First-principles data

rev-vdW-DF2 predicts that monoclinic Bi2Sb2S3Se3 in Cm has a volume per atom of 26.6 Å3/atom.

PBE predicts that InGaP6O18 in P1 has a volume per atom of 13.2 Å3/atom.

r2SCAN predicts that cubic KRbWCl6 in F-43m has a volume per atom of 26.7 Å3/atom.

MACE-MPA-0 (machine-learned potential) gives tetragonal LiAlSi in P4/nmm a volume per atom of 17.4 Å3/atom. Experimentally, LiAlSi (F-43m) has a volume of 17.38 Å³/atom (diffraction).

PBEsol predicts that AlIn2GaN4 in Cm has a volume per atom of 13.1 Å3/atom.

PBE predicts that orthorhombic MgZn2O3 in Imm2 has a volume per atom of 12.3 Å3/atom.

PBEsol gives monoclinic Si2GeN4 in P2_1/m a volume per atom of 11.1 Å3/atom.

PET-OMat-S (machine-learned potential) predicts that trigonal HfWC in P3m1 has a volume per atom of 14.1 Å3/atom.

PBEsol predicts that Co in Fm-3m has a volume per atom of 10.4 Å3/atom. In the lab, it shows a volume of 11.17 Å³/atom (diffraction).

PBE+D3 predicts that cubic GaH3 in Fd-3m has a volume per atom of 12.5 Å3/atom.

LDA gives monoclinic SbInSe2Te in Cm a volume per atom of 26.6 Å3/atom.

PBE gives orthorhombic Na2Bi2SO3 in Imm2 a volume per atom of 20.6 Å3/atom.